Computed values

DFT-PBEsol gives Ti2IrRh3Sn2 in C222 a DOS within ~0.4 eV of EF of 0.568 states/eV per atom, a G_VRH of 85.49 GPa, a Hill Young's modulus EH of 226.4 GPa, a maximum phonon frequency at Γ (simulation cell) of 297.2 1/cm, an energy of mixing ΔE_mix (reference states: TiRh2Sn and TiIr2Sn, both in space group I4/mmm) of -4.602 meV atom⁻¹ and a Poisson's ratio (Hill) of 0.324.

DFT (LDA) predicts that PVO4 in I41/amd, tetragonal has a DOS within ~0.4 eV of EF of 0.419 states/eV per atom, a spin polarisation near the Fermi level of 100 % and a maximum site-projected spin moment of 1.822 Bohr magnetons. When PVO4 (Cmcm) is measured, the ordered moment is 0.8 μB (for V, at 2 K, by neutron diffraction, on a powder).

DFT (LDA) gives Mo9TiTa2 in Immm, orthorhombic a DOS within ~0.4 eV of EF of 0.597 states/eV per atom.

DFT (r2SCAN) gives MnVZr2 in R-3m, rhombohedral a DOS within ~0.4 eV of EF of 1.153 states/eV per atom, a spin polarisation near the Fermi level of -22.71 % and a maximum site-projected spin moment of 3.970 Bohr magnetons.